- K2PtC2 [P-3m1]: DFT-r2SCAN lattice constant a 5.121 Å, lattice constant c 5.216 Å; vs measured: a = 5.094, c = 5.227 Å (4 K, neutron powder diffraction)